Calculated properties

We ran r²SCAN on CdSnSi2O6 [C2/c] (-2.4% biaxial strain in the (001) plane) and found that its unit-cell edge length a is 10.40 Å, its unit-cell parameter b is 8.968 Å, its unit-cell edge length c is 5.499 Å, its crystal density is 5.121 g/cm3, its average distance from each atom to its closest neighbor is 1.737 Å and its minimum first-shell distance around Cd is 2.216 Å.

When Nb$_2$CuAl [Pmmm, No. 47] ((001) biaxial strain, ε = -1%) is calculated with r²SCAN, the unit-cell edge length a is 2.806 Å, the unit-cell parameter b is 3.969 Å, the unit-cell edge length c is 5.593 Å, the crystal density is 7.365 g/cm3, the average distance from each atom to its closest neighbor is 2.768 Å and the minimum first-shell distance around Cu is 2.790 Å.

We ran r²SCAN on PtGe$_2$ [Pnnm, No. 58] ((001) biaxial strain, ε = -1%) and found that its unit-cell edge length a is 5.704 Å, its unit-cell parameter b is 6.153 Å, its unit-cell edge length c is 3.025 Å, its crystal density is 10.65 g/cm3, its average distance from each atom to its closest neighbor is 2.495 Å and its minimum first-shell distance around Ge is 2.491 Å. Experimentally, PtGe2 (Pnnm) has a = 5.779, b = 6.197, c = 2.914 Å (diffraction, on the paper's own axes).

When ScIn$_2$AlO$_6$ [R3, No. 146] is calculated with GGA-PBEsol, the unit-cell edge length a is 5.279 Å, the unit-cell edge length c is 14.06 Å, the crystal density is 5.835 g/cm3 and the average distance from each atom to its closest neighbor is 1.987 Å.